Relaxed structures from a DFT study of Pd on Ge's site in GeSe2 (I-42d)

They can include metastable forms and reference structures, such as a clean host or a free molecule. Learned potentials proposed many of the starting structures, and made any amorphous part.

A periodic cell (Ge15PdSe32, charge +3, net moment 3 μB), relaxed in HSE06 with forces of up to 0.12 eV/Å left:
48
Lattice="-11.5864 0 0 0 -11.5864 0 -5.7932 -5.7932 9.6418" pbc="T T T"
Ge -5.818 -11.598 0.043
Ge -11.608 -5.767 0.175
Ge -5.765 -5.801 0.202
Se -10.683 -10.963 0.927
Se -0.902 -0.879 0.931
Se -4.364 -10.174 1.216
Se -1.384 -7.421 1.201
Se -7.215 -7.287 1.343
Se -7.275 -1.38 1.279
Se -10.19 -4.327 1.389
Se -4.406 -4.26 1.366
Ge -11.611 -9.02 2.286
Ge -11.546 -2.675 2.405
Ge -5.722 -8.72 2.485
Ge -5.895 -2.827 2.522
Se -9.968 -7.7 3.339
Se -4.245 -7.184 3.524
Se -13.193 -3.984 3.479
Se -13.105 -10.292 3.63
Se -10.13 -12.88 3.695
Se -7.324 -4.289 3.69
Se -4.545 -12.937 3.809
Se -6.9 -10.197 3.913
Ge -14.236 -8.487 4.633
Ge -8.843 -14.49 4.844
Ge -3.053 -14.339 4.933
Ge -8.551 -8.846 4.899
Se -12.623 -7.089 5.588
Se -10.442 -4.34 5.799
Se -7.397 -6.988 5.965
Se -4.27 -4.638 5.988
Se -13.196 -12.882 6.121
Se -10.028 -10.219 6.112
Se -7.359 -13.325 6.327
Se -4.132 -9.416 6.444
Ge -14.134 -5.957 6.959
Ge -9 -5.643 7.105
Ge -8.686 -11.639 7.435
Ge -14.443 -11.428 7.498
Se -15.444 -7.697 8.103
Pd -5.751 -5.904 8.134
Se -7.557 -15.765 8.296
Se -13.213 -16.072 8.52
Se -15.968 -12.893 8.49
Se -10.129 -7.19 8.472
Se -10.141 -13.032 8.633
Se -7.248 -10.155 8.591
Se -12.919 -10.087 8.641

A periodic cell (Ge15PdSe32, charge +3, net moment 1 μB), relaxed in HSE06:
48
Lattice="-11.5864 0 0 0 -11.5864 0 -5.7932 -5.7932 9.6418" pbc="T T T"
Ge -5.872 -11.569 0.039
Ge -11.532 -5.756 0.211
Ge -5.757 -5.756 0.218
Se -10.949 -11.246 0.688
Se -4.358 -10.166 1.172
Se -1.32 -7.437 1.2
Se -1.116 -1.133 1.224
Se -7.288 -1.365 1.298
Se -7.204 -7.256 1.355
Se -10.116 -4.321 1.427
Se -4.372 -4.223 1.36
Ge -11.613 -9.14 2.216
Ge -5.683 -8.688 2.459
Ge -5.843 -2.768 2.517
Ge -11.51 -2.742 2.522
Se -9.954 -7.805 3.301
Se -4.223 -7.148 3.513
Se -13.142 -4.076 3.549
Se -13.163 -10.314 3.604
Se -10.111 -12.872 3.742
Se -4.434 -12.895 3.747
Se -7.265 -4.231 3.699
Se -6.814 -10.17 3.934
Ge -14.219 -8.461 4.618
Ge -8.786 -14.45 4.868
Ge -2.966 -14.32 4.897
Ge -8.503 -8.874 4.907
Se -12.655 -7.092 5.678
Se -10.451 -4.277 5.767
Se -7.39 -6.833 5.913
Se -4.255 -4.451 5.967
Se -13.13 -12.839 6.1
Se -9.964 -10.214 6.16
Se -7.304 -13.346 6.399
Se -4.133 -9.437 6.4
Ge -14.219 -5.883 6.934
Ge -9.081 -5.619 7.083
Ge -8.626 -11.64 7.491
Ge -14.408 -11.418 7.477
Se -15.605 -7.649 8.016
Pd -6.01 -6.083 8.024
Se -7.548 -15.835 8.286
Se -10.201 -7.166 8.442
Se -13.275 -16.046 8.532
Se -15.933 -12.871 8.478
Se -12.911 -10.055 8.634
Se -10.133 -13.002 8.656
Se -7.213 -10.15 8.66

A periodic cell (Ge15PdSe32, charge +4), relaxed in DD-RSH-CAM with forces of up to 0.13 eV/Å left:
48
Lattice="-11.5864 0 0 0 -11.5864 0 -5.7932 -5.7932 9.6418" pbc="T T T"
Ge -5.753 -11.593 0.075
Ge -11.67 -5.817 0.237
Ge -5.794 -5.811 0.191
Se -0.717 -0.63 0.75
Se -10.575 -10.673 1.13
Se -7.279 -1.376 1.236
Se -4.301 -10.189 1.255
Se -1.462 -7.398 1.304
Se -7.215 -7.339 1.309
Se -4.392 -4.279 1.33
Se -10.3 -4.27 1.363
Ge -11.598 -2.533 2.318
Ge -11.672 -8.973 2.428
Ge -5.707 -8.738 2.472
Ge -5.934 -2.879 2.454
Se -10.021 -7.641 3.437
Se -4.269 -7.172 3.522
Se -7.332 -4.452 3.531
Se -13.248 -3.839 3.468
Se -10.026 -12.93 3.655
Se -13.18 -10.267 3.73
Se -4.776 -12.975 3.908
Se -6.915 -10.195 3.884
Ge -14.304 -8.462 4.704
Ge -8.905 -3.145 4.66
Ge -8.606 -8.895 4.872
Ge -3.139 -14.255 4.959
Se -12.617 -7.109 5.607
Se -10.49 -4.434 5.766
Se -7.395 -7.128 5.943
Se -4.265 -4.785 5.934
Se -9.99 -10.437 6.029
Se -13.302 -12.815 6.149
Se -7.351 -13.782 6.441
Se -4.223 -9.308 6.545
Ge -14.035 -5.918 6.99
Ge -8.978 -5.718 6.989
Ge -8.714 -11.766 7.483
Ge -14.517 -11.369 7.571
Pd -5.572 -5.701 7.93
Se -7.448 -15.597 8.021
Se -15.466 -7.548 8.161
Se -13.087 -16.023 8.508
Se -7.246 -10.268 8.506
Se -10.215 -13.117 8.637
Se -15.954 -12.895 8.588
Se -12.919 -10.06 8.64
Se -9.96 -7.14 8.558

A periodic cell (Ge15PdSe32, charge +3, net moment 1 μB), relaxed in DD-RSH-CAM with forces of up to 0.18 eV/Å left:
48
Lattice="-11.5864 0 0 0 -11.5864 0 -5.7932 -5.7932 9.6418" pbc="T T T"
Ge -5.869 -11.566 0.037
Ge -11.542 -5.763 0.223
Ge -5.75 -5.745 0.221
Se -10.969 -11.276 0.684
Se -4.362 -10.152 1.166
Se -1.329 -7.469 1.175
Se -1.132 -1.156 1.229
Se -7.285 -1.359 1.297
Se -7.202 -7.238 1.355
Se -4.376 -4.216 1.373
Se -10.117 -4.35 1.452
Ge -11.617 -9.149 2.213
Ge -5.685 -8.676 2.453
Ge -11.508 -2.755 2.528
Ge -5.849 -2.764 2.523
Se -9.951 -7.814 3.273
Se -4.22 -7.151 3.522
Se -13.16 -10.322 3.601
Se -13.138 -4.079 3.568
Se -10.126 -12.874 3.744
Se -4.429 -12.899 3.749
Se -7.268 -4.217 3.716
Se -6.819 -10.157 3.92
Ge -14.218 -8.47 4.619
Ge -8.784 -14.428 4.881
Ge -2.97 -14.326 4.9
Ge -8.505 -8.861 4.893
Se -12.647 -7.105 5.677
Se -10.45 -4.242 5.801
Se -7.407 -6.839 5.894
Se -4.245 -4.477 5.953
Se -13.136 -12.845 6.104
Se -9.959 -10.189 6.164
Se -7.302 -13.312 6.394
Se -4.125 -9.436 6.405
Ge -14.211 -5.9 6.932
Ge -9.078 -5.616 7.076
Ge -8.623 -11.622 7.49
Ge -14.409 -11.418 7.48
Se -15.607 -7.664 7.996
Pd -6 -6.089 8.007
Se -7.532 -15.846 8.278
Se -10.191 -7.157 8.444
Se -13.27 -16.052 8.521
Se -15.942 -12.861 8.48
Se -12.915 -10.054 8.635
Se -10.121 -12.986 8.662
Se -7.208 -10.145 8.671

A periodic cell (Ge15PdSe32, charge +2), relaxed in DD-RSH-CAM:
48
Lattice="-11.5864 0 0 0 -11.5864 0 -5.7932 -5.7932 9.6418" pbc="T T T"
Ge -5.839 -11.547 0.025
Ge -11.525 -5.788 0.166
Ge -5.778 -5.754 0.181
Se -10.961 -11.147 0.756
Se -4.36 -10.162 1.221
Se -1.348 -7.394 1.219
Se -1.114 -1.091 1.208
Se -7.18 -7.265 1.348
Se -4.377 -4.258 1.346
Se -7.24 -1.38 1.262
Se -10.13 -4.31 1.364
Ge -11.662 -9.097 2.258
Ge -5.7 -8.699 2.498
Ge -5.813 -2.778 2.504
Ge -11.521 -2.739 2.474
Se -10.006 -7.736 3.299
Se -13.136 -4.102 3.491
Se -13.125 -10.322 3.646
Se -4.222 -7.247 3.622
Se -10.108 -12.885 3.696
Se -4.408 -12.91 3.74
Se -7.252 -4.228 3.68
Se -6.945 -10.173 3.879
Ge -8.794 -14.458 4.829
Ge -14.287 -8.617 4.786
Ge -2.953 -14.369 4.865
Ge -8.551 -8.805 4.884
Se -10.441 -4.3 5.726
Se -12.728 -7.178 5.793
Se -7.398 -6.851 5.912
Se -4.233 -4.492 5.94
Se -13.086 -12.998 6.122
Se -9.992 -10.163 6.152
Se -7.331 -13.286 6.325
Se -4.155 -9.85 6.259
Ge -14.253 -5.903 7.04
Ge -9.048 -5.593 7.075
Ge -14.414 -11.523 7.397
Ge -8.646 -11.605 7.451
Se -15.716 -7.425 8.142
Pd -5.945 -5.789 8.058
Se -7.648 -15.677 8.273
Se -13.156 -15.985 8.481
Se -15.9 -12.957 8.525
Se -10.14 -7.137 8.458
Se -10.129 -12.987 8.626
Se -7.177 -10.159 8.599
Se -12.966 -10.111 8.581

A periodic cell (Ge15PdSe32, charge +1, net moment 1 μB), relaxed in DD-RSH-CAM:
48
Lattice="-11.5864 0 0 0 -11.5864 0 -5.7932 -5.7932 9.6418" pbc="T T T"
Ge -5.789 -11.574 0.039
Ge -5.814 -5.805 0.004
Se -1.393 -1.388 1.041
Se -10.211 -10.182 1.07
Se -7.208 -7.268 1.226
Se -1.435 -7.265 1.186
Se -10.194 -4.341 1.182
Se -4.403 -4.342 1.204
Se -7.237 -1.403 1.249
Se -4.35 -10.191 1.296
Ge -11.613 -2.857 2.345
Ge -11.599 -8.735 2.363
Ge -5.824 -2.903 2.417
Ge -5.768 -8.676 2.45
Se -10.153 -13.029 3.548
Se -10.126 -7.309 3.543
Se -13.082 -4.289 3.531
Se -4.357 -13.077 3.623
Se -13.013 -10.146 3.611
Se -4.301 -7.253 3.624
Se -7.271 -4.322 3.617
Se -7.212 -10.089 3.68
Ge -14.439 -8.69 4.82
Ge -8.754 -2.898 4.782
Ge -2.934 -2.928 4.834
Ge -8.683 -8.663 4.85
Se -10.206 -4.357 5.943
Se -13.089 -13.074 6.038
Se -10.115 -10.127 6.026
Se -4.295 -10.106 6.038
Se -12.978 -7.238 5.989
Se -7.327 -13.107 6.063
Se -7.309 -7.152 6.07
Se -4.291 -4.431 6.083
Ge -14.499 -11.604 7.235
Ge -8.717 -11.592 7.238
Ge -8.788 -5.717 7.244
Ge -14.374 -5.826 7.274
Se -15.967 -13.028 8.416
Se -10.154 -13.017 8.444
Se -13.051 -10.183 8.437
Se -7.246 -10.164 8.415
Se -12.978 -15.921 8.453
Se -10.12 -7.205 8.495
Se -7.499 -15.863 8.656
Se -15.64 -7.238 8.695
Pd -5.798 -5.777 9.375
Ge -5.813 -11.594 9.62

A periodic cell (Ge15PdSe32), relaxed in DD-RSH-CAM:
48
Lattice="-11.5864 0 0 0 -11.5864 0 -5.7932 -5.7932 9.6418" pbc="T T T"
Ge -5.767 -11.573 0.049
Ge -5.8 -5.801 0.066
Se -10.285 -10.29 0.998
Se -1.314 -1.284 0.964
Se -1.441 -7.25 1.184
Se -10.178 -4.353 1.173
Se -4.367 -10.152 1.305
Se -7.219 -7.262 1.268
Se -4.368 -4.356 1.262
Se -7.178 -1.44 1.259
Ge -11.578 -2.781 2.249
Ge -11.625 -8.803 2.281
Ge -5.8 -8.708 2.484
Ge -5.764 -2.878 2.466
Se -10.108 -13.009 3.5
Se -10.132 -7.4 3.472
Se -13.057 -4.189 3.459
Se -13.046 -10.164 3.574
Se -7.237 -4.298 3.636
Se -4.339 -13.041 3.694
Se -7.243 -10.129 3.704
Se -4.331 -7.286 3.661
Ge -14.411 -8.691 4.821
Ge -8.772 -2.899 4.766
Ge -14.46 -14.473 4.853
Ge -8.715 -8.699 4.855
Se -12.939 -7.22 5.936
Se -10.237 -4.389 5.857
Se -7.344 -7.154 6.027
Se -7.359 -13.1 6.055
Se -13.027 -13.048 6.072
Se -10.153 -10.129 6.064
Se -4.256 -10.101 6.064
Se -4.231 -4.421 6.056
Ge -8.738 -11.6 7.25
Ge -8.796 -5.686 7.212
Ge -14.455 -11.588 7.262
Ge -14.353 -5.855 7.261
Se -12.958 -15.941 8.444
Se -15.937 -13.016 8.416
Se -7.24 -10.179 8.396
Se -10.145 -13.015 8.502
Se -13.034 -10.169 8.502
Se -10.133 -7.19 8.458
Se -7.572 -15.812 8.578
Se -15.574 -7.257 8.68
Pd -5.805 -5.759 9.112
Ge -5.806 -11.599 9.616

A periodic cell (Ge15PdSe32, charge -1, net moment 1 μB), relaxed in DD-RSH-CAM:
48
Lattice="-11.5864 0 0 0 -11.5864 0 -5.7932 -5.7932 9.6418" pbc="T T T"
Ge -5.797 -5.793 0.027
Ge -5.777 -11.582 0.057
Se -10.182 -10.096 0.949
Se -1.42 -1.461 0.975
Se -7.214 -7.248 1.233
Se -1.415 -7.214 1.201
Se -10.198 -4.37 1.2
Se -4.37 -4.353 1.234
Se -4.378 -10.141 1.3
Se -7.184 -1.436 1.293
Ge -11.538 -8.743 2.273
Ge -11.669 -2.85 2.278
Ge -5.811 -8.693 2.47
Ge -5.767 -2.896 2.466
Se -10.16 -13.057 3.49
Se -13.009 -10.125 3.519
Se -10.172 -7.296 3.577
Se -4.332 -7.27 3.636
Se -13.029 -4.299 3.591
Se -7.243 -4.313 3.635
Se -4.322 -13.103 3.71
Se -7.269 -10.074 3.707
Ge -14.398 -8.687 4.774
Ge -8.772 -2.896 4.76
Ge -8.721 -8.631 4.87
Ge -14.463 -2.958 4.891
Se -10.183 -4.368 5.933
Se -7.349 -13.052 5.987
Se -4.243 -10.124 5.987
Se -12.98 -7.226 5.953
Se -13.039 -13.065 6.07
Se -10.139 -10.111 6.055
Se -7.331 -7.155 6.091
Se -4.253 -4.434 6.13
Ge -14.465 -11.586 7.233
Ge -8.717 -11.584 7.224
Ge -14.406 -5.913 7.331
Ge -8.747 -5.666 7.308
Se -12.97 -15.971 8.44
Se -15.939 -13.012 8.392
Se -7.232 -10.161 8.375
Se -10.166 -7.191 8.442
Se -10.13 -13.005 8.473
Se -13.041 -10.162 8.472
Se -7.543 -15.818 8.677
Se -15.596 -7.33 8.726
Pd -5.793 -5.793 9.264
Ge -5.802 -11.587 9.598

A periodic cell (Ge15PdSe32, charge -2), relaxed in DD-RSH-CAM:
48
Lattice="-11.5864 0 0 0 -11.5864 0 -5.7932 -5.7932 9.6418" pbc="T T T"
Ge -5.773 -11.58 0.034
Se -10.069 -9.869 0.831
Se -1.56 -1.677 0.902
Se -7.219 -7.24 1.193
Se -1.402 -7.198 1.228
Se -10.223 -4.384 1.229
Se -4.365 -4.348 1.2
Se -4.382 -10.128 1.276
Se -7.174 -1.437 1.278
Ge -11.468 -8.727 2.246
Ge -11.754 -2.88 2.267
Ge -5.82 -8.683 2.443
Ge -5.76 -2.902 2.447
Se -10.204 -13.088 3.469
Se -12.982 -10.109 3.485
Se -10.198 -7.266 3.647
Se -4.328 -7.264 3.598
Se -7.249 -4.32 3.598
Se -4.323 -13.129 3.716
Se -7.281 -10.049 3.691
Se -13.012 -4.342 3.682
Ge -14.382 -8.677 4.734
Ge -8.78 -2.903 4.731
Ge -8.711 -8.601 4.883
Ge -14.476 -2.989 4.918
Se -7.342 -13.052 5.931
Se -4.249 -10.099 5.936
Se -10.119 -10.121 6.042
Se -13.026 -7.204 5.962
Se -10.12 -4.383 5.963
Se -13.063 -13.041 6.053
Se -7.295 -7.187 6.132
Se -4.288 -4.413 6.182
Ge -8.699 -11.608 7.196
Ge -14.48 -11.544 7.205
Ge -14.481 -5.943 7.385
Ge -8.662 -5.65 7.368
Se -7.221 -10.189 8.345
Se -12.98 -15.991 8.416
Se -15.907 -12.988 8.384
Se -10.173 -7.178 8.399
Se -10.121 -13.011 8.459
Se -13.037 -10.14 8.454
Se -7.485 -15.834 8.749
Se -15.652 -7.345 8.775
Ge -11.588 -11.58 9.637
Ge -5.798 -11.597 9.602
Pd -5.787 -5.809 9.617

A periodic cell (Ge15PdSe32, charge -3, net moment 1 μB), relaxed in DD-RSH-CAM:
48
Lattice="-11.5864 0 0 0 -11.5864 0 -5.7932 -5.7932 9.6418" pbc="T T T"
Ge -5.781 -5.717 0.049
Se -10.204 -10.156 1.025
Se -1.333 -1.345 1.039
Se -4.355 -10.033 1.148
Se -1.405 -7.254 1.149
Se -7.242 -7.21 1.175
Se -10.2 -4.446 1.278
Se -4.316 -4.337 1.268
Se -7.072 -1.412 1.259
Ge -11.544 -8.783 2.261
Ge -11.687 -2.824 2.293
Ge -5.842 -8.688 2.383
Ge -5.62 -2.769 2.51
Se -10.036 -13.066 3.41
Se -13.069 -10.119 3.5
Se -4.156 -12.989 3.641
Se -7.293 -10.095 3.611
Se -10.224 -7.31 3.594
Se -4.367 -7.283 3.574
Se -12.974 -4.181 3.667
Se -7.098 -4.226 3.667
Ge -8.717 -2.876 4.747
Ge -2.857 -8.681 4.751
Ge -8.722 -8.645 4.81
Ge -14.566 -14.586 5.141
Se -13.095 -7.105 5.834
Se -10.18 -4.385 5.81
Se -12.986 -12.835 5.939
Se -7.308 -13.041 6.02
Se -10.123 -10.122 6.021
Se -4.276 -10.053 6.032
Se -7.29 -7.179 5.991
Se -4.817 -4.842 6.976
Ge -8.684 -11.558 7.219
Ge -14.396 -11.507 7.196
Ge -8.756 -5.702 7.177
Ge -14.527 -6.103 7.46
Se -15.881 -12.969 8.33
Se -10.196 -7.22 8.3
Se -13.022 -16.058 8.372
Se -7.194 -10.159 8.395
Se -10.122 -12.939 8.478
Se -13.05 -10.081 8.537
Se -7.604 -15.923 8.6
Se -15.521 -7.555 8.94
Pd -5.741 -5.917 9.003
Ge -17.345 -11.609 9.606
Ge -11.515 -5.774 9.601

A periodic cell (Ge15PdSe32, charge -4), relaxed in DD-RSH-CAM with forces of up to 0.12 eV/Å left:
48
Lattice="-11.5864 0 0 0 -11.5864 0 -5.7932 -5.7932 9.6418" pbc="T T T"
Pd -11.566 -11.608 0.935
Se -9.947 -9.766 0.868
Se -1.659 -1.784 0.966
Se -7.217 -7.263 1.136
Se -4.38 -10.157 1.218
Se -1.37 -7.186 1.229
Se -4.383 -4.353 1.206
Se -7.21 -1.462 1.238
Se -10.244 -4.385 1.299
Ge -11.376 -8.664 2.246
Ge -11.818 -2.909 2.332
Ge -5.791 -8.673 2.4
Ge -5.809 -2.924 2.454
Se -12.779 -10.41 2.888
Se -10.378 -12.778 2.994
Se -7.292 -10.051 3.603
Se -4.386 -7.301 3.642
Se -4.32 -13.15 3.682
Se -7.264 -4.262 3.67
Se -10.283 -7.24 3.815
Se -12.917 -4.355 3.878
Ge -14.254 -8.805 4.542
Ge -8.903 -14.319 4.7
Ge -8.701 -8.627 4.861
Ge -14.495 -2.98 4.951
Se -4.254 -10.024 5.937
Se -7.249 -13.095 6.035
Se -13.096 -12.978 6.035
Se -10.072 -10.209 5.982
Se -13.201 -7.234 6.004
Se -10.071 -4.476 6.005
Se -7.268 -7.293 6.138
Se -4.356 -4.303 6.236
Ge -8.612 -11.624 7.187
Ge -14.518 -11.47 7.177
Ge -8.6 -5.683 7.345
Ge -14.611 -5.93 7.417
Se -12.988 -16.024 8.382
Se -10.105 -12.986 8.442
Se -15.897 -12.924 8.408
Se -13.003 -10.115 8.416
Se -7.239 -10.139 8.384
Se -10.126 -7.207 8.44
Se -7.127 -16.057 8.558
Se -15.944 -7.148 8.767
Ge -11.589 -11.574 9.616
Ge -5.804 -11.548 9.626
Ge -11.581 -5.825 9.633

A periodic cell (Ge15PdSe32, charge -2, net moment 2 μB), relaxed in DD-RSH-CAM:
48
Lattice="-11.5864 0 0 0 -11.5864 0 -5.7932 -5.7932 9.6418" pbc="T T T"
Ge -5.775 -11.584 0.028
Ge -5.796 -5.798 0.03
Ge -0.009 -5.797 0.007
Se -10.156 -10.166 1.134
Se -1.457 -1.411 1.112
Se -7.22 -7.266 1.215
Se -1.39 -7.248 1.234
Se -10.222 -4.336 1.225
Se -4.365 -4.344 1.219
Se -4.373 -10.15 1.284
Se -7.191 -1.442 1.259
Ge -11.488 -8.758 2.329
Ge -11.709 -2.813 2.31
Ge -5.774 -2.891 2.448
Ge -5.806 -8.703 2.457
Se -10.141 -13.044 3.485
Se -13.024 -10.122 3.532
Se -10.151 -7.279 3.632
Se -4.346 -7.283 3.641
Se -13.02 -4.296 3.633
Se -7.24 -4.299 3.635
Se -4.345 -13.11 3.719
Se -7.254 -10.077 3.709
Ge -14.402 -8.694 4.782
Ge -8.783 -2.886 4.76
Ge -8.7 -8.629 4.884
Ge -14.475 -2.961 4.897
Se -12.963 -7.203 5.874
Se -10.211 -4.389 5.854
Se -7.342 -13.032 5.963
Se -4.259 -10.141 5.98
Se -13.047 -13.06 6.07
Se -10.134 -10.109 6.061
Se -7.314 -7.169 6.105
Se -4.262 -4.424 6.132
Ge -14.478 -11.59 7.234
Ge -8.708 -11.586 7.222
Ge -14.397 -5.938 7.285
Ge -8.752 -5.631 7.256
Se -12.97 -15.986 8.412
Se -15.935 -13.003 8.428
Se -7.239 -10.18 8.411
Se -10.164 -7.171 8.401
Se -7.551 -15.762 8.52
Se -10.114 -13.003 8.487
Se -13.052 -10.174 8.482
Se -15.582 -7.38 8.577
Pd -5.794 -5.787 9.279

A periodic cell (Ge15PdSe32, net moment 2 μB), relaxed in DD-RSH-CAM:
48
Lattice="-11.5864 0 0 0 -11.5864 0 -5.7932 -5.7932 9.6418" pbc="T T T"
Ge -5.8 -5.796 0.007
Ge -5.789 -11.581 0.05
Se -10.126 -9.973 0.955
Se -1.469 -1.583 0.988
Se -7.206 -7.255 1.219
Se -1.424 -7.224 1.185
Se -10.186 -4.375 1.185
Se -4.386 -4.343 1.212
Se -4.36 -10.169 1.284
Se -7.219 -1.428 1.26
Ge -11.538 -8.681 2.327
Ge -11.662 -2.925 2.33
Ge -5.775 -8.675 2.445
Ge -5.803 -2.903 2.434
Se -10.194 -13.069 3.512
Se -12.973 -10.118 3.545
Se -4.324 -13.105 3.648
Se -4.292 -7.261 3.612
Se -10.156 -7.248 3.608
Se -13.046 -4.358 3.615
Se -7.265 -4.317 3.623
Se -7.228 -10.055 3.691
Ge -14.403 -8.692 4.783
Ge -8.759 -2.886 4.771
Ge -8.697 -8.625 4.859
Ge -14.488 -2.963 4.856
Se -13.059 -13.077 6.034
Se -7.328 -13.048 5.989
Se -10.125 -10.11 6.019
Se -4.26 -10.125 5.979
Se -12.998 -7.246 6.014
Se -10.158 -4.335 6.001
Se -7.294 -7.17 6.095
Se -4.298 -4.414 6.103
Ge -14.474 -11.6 7.209
Ge -8.712 -11.576 7.209
Ge -14.428 -5.856 7.3
Ge -8.729 -5.709 7.294
Se -12.986 -15.958 8.444
Se -15.962 -13.016 8.369
Se -10.136 -12.997 8.44
Se -13.048 -10.179 8.443
Se -7.234 -10.159 8.379
Se -10.148 -7.195 8.461
Se -7.399 -15.887 8.647
Se -15.733 -7.257 8.663
Ge -5.805 -11.59 9.592
Pd -5.789 -5.792 9.59

A periodic cell (Ge15PdSe32, charge +2, net moment 4 μB), relaxed in DD-RSH-CAM with forces of up to 0.15 eV/Å left:
48
Lattice="-11.5864 0 0 0 -11.5864 0 -5.7932 -5.7932 9.6418" pbc="T T T"
Ge -5.785 -11.57 0.056
Ge -11.592 -5.798 0.134
Ge -5.794 -5.794 0.18
Se -10.702 -10.851 0.981
Se -0.916 -0.771 0.972
Se -7.244 -1.394 1.249
Se -4.332 -10.179 1.274
Se -1.403 -7.361 1.252
Se -7.201 -7.306 1.336
Se -10.208 -4.259 1.281
Se -4.387 -4.298 1.344
Ge -11.564 -2.642 2.347
Ge -11.638 -8.955 2.351
Ge -5.721 -8.727 2.507
Ge -5.855 -2.838 2.488
Se -10.003 -7.6 3.376
Se -13.181 -4.003 3.401
Se -10.108 -12.898 3.639
Se -4.26 -7.275 3.649
Se -7.296 -4.295 3.649
Se -13.062 -10.279 3.68
Se -4.519 -12.961 3.792
Se -7.036 -10.191 3.827
Ge -14.314 -8.635 4.813
Ge -8.851 -2.935 4.782
Ge -3.011 -14.371 4.894
Ge -8.596 -8.802 4.885
Se -12.709 -7.16 5.706
Se -10.45 -4.397 5.691
Se -7.391 -6.987 5.964
Se -4.216 -4.603 5.992
Se -13.127 -13.019 6.139
Se -10.056 -10.189 6.113
Se -7.393 -13.336 6.276
Se -4.194 -9.846 6.281
Ge -14.159 -5.94 7.077
Ge -9.001 -5.624 7.064
Ge -8.712 -11.648 7.39
Ge -14.459 -11.525 7.397
Pd -5.777 -5.761 8.171
Se -7.668 -15.669 8.267
Se -15.49 -7.47 8.279
Se -13.07 -15.992 8.487
Se -15.931 -12.969 8.537
Se -7.219 -10.203 8.512
Se -10.088 -7.148 8.483
Se -10.152 -13.023 8.62
Se -12.991 -10.149 8.595

A periodic cell (Ge15PdSe32, charge +2, net moment 2 μB), relaxed in DD-RSH-CAM with forces of up to 0.14 eV/Å left:
48
Lattice="-11.5864 0 0 0 -11.5864 0 -5.7932 -5.7932 9.6418" pbc="T T T"
Ge -5.803 -11.552 0.01
Ge -11.561 -5.796 0.179
Ge -5.775 -5.761 0.18
Se -11.038 -11.182 0.815
Se -4.336 -10.163 1.214
Se -1.401 -7.398 1.216
Se -7.242 -1.376 1.222
Se -1.177 -1.128 1.25
Se -7.182 -7.281 1.331
Se -4.363 -4.265 1.338
Se -10.171 -4.329 1.394
Ge -11.721 -9.094 2.271
Ge -5.703 -8.718 2.484
Ge -11.546 -2.752 2.511
Ge -5.826 -2.788 2.465
Se -10.02 -7.754 3.244
Se -4.242 -7.252 3.613
Se -13.148 -4.1 3.567
Se -10.115 -12.907 3.718
Se -4.434 -12.924 3.723
Se -13.158 -10.333 3.672
Se -7.242 -4.239 3.664
Se -6.966 -10.188 3.848
Ge -8.775 -14.472 4.829
Ge -8.585 -8.82 4.843
Ge -14.31 -8.613 4.792
Ge -2.991 -14.348 4.895
Se -12.706 -7.191 5.754
Se -10.381 -4.338 5.752
Se -7.378 -6.973 5.895
Se -4.229 -4.571 5.895
Se -10.016 -10.176 6.128
Se -13.124 -12.984 6.151
Se -7.319 -13.254 6.298
Se -4.184 -9.784 6.309
Ge -14.183 -5.889 7.024
Ge -8.941 -5.626 7.069
Ge -8.661 -11.6 7.433
Ge -14.452 -11.489 7.413
Pd -5.766 -5.57 8.078
Se -7.6 -15.615 8.244
Se -15.656 -7.335 8.195
Se -13.093 -15.965 8.453
Se -15.909 -12.947 8.547
Se -10.09 -7.132 8.455
Se -10.143 -12.988 8.602
Se -7.198 -10.161 8.601
Se -12.973 -10.112 8.597

A periodic cell (Ge15PdSe32, charge +4, net moment 2 μB), relaxed in DD-RSH-CAM:
48
Lattice="-11.5864 0 0 0 -11.5864 0 -5.7932 -5.7932 9.6418" pbc="T T T"
Ge -5.797 -11.578 0.08
Ge -11.6 -5.8 0.195
Ge -5.789 -5.783 0.217
Se -10.726 -10.901 0.883
Se -0.93 -0.819 0.936
Se -4.319 -10.191 1.256
Se -1.391 -7.397 1.262
Se -7.205 -7.313 1.341
Se -10.228 -4.278 1.349
Se -4.379 -4.253 1.338
Se -7.282 -1.38 1.257
Ge -11.624 -9.008 2.326
Ge -11.587 -2.638 2.371
Ge -5.673 -8.701 2.482
Ge -5.904 -2.847 2.475
Se -9.961 -7.711 3.382
Se -4.215 -7.164 3.535
Se -13.246 -3.922 3.463
Se -7.317 -4.395 3.564
Se -10.089 -12.913 3.667
Se -13.113 -10.289 3.662
Se -4.699 -12.971 3.907
Se -6.845 -10.157 3.937
Ge -14.236 -8.477 4.671
Ge -8.905 -3.091 4.672
Ge -8.535 -8.871 4.916
Ge -3.084 -14.293 4.954
Se -12.609 -7.109 5.638
Se -10.539 -4.41 5.673
Se -7.406 -6.961 5.947
Se -4.235 -4.653 5.98
Se -13.222 -12.832 6.111
Se -9.955 -10.381 6.063
Se -7.383 -13.768 6.481
Se -4.165 -9.37 6.478
Ge -14.092 -5.938 6.99
Ge -9.066 -5.633 6.997
Ge -8.694 -11.746 7.503
Ge -14.464 -11.397 7.513
Se -7.676 -15.497 8.109
Se -15.464 -7.64 8.114
Pd -5.753 -5.73 8.064
Se -13.151 -16.039 8.525
Se -15.928 -12.902 8.535
Se -7.221 -10.241 8.521
Se -10.012 -7.111 8.535
Se -12.916 -10.071 8.636
Se -10.202 -13.076 8.669
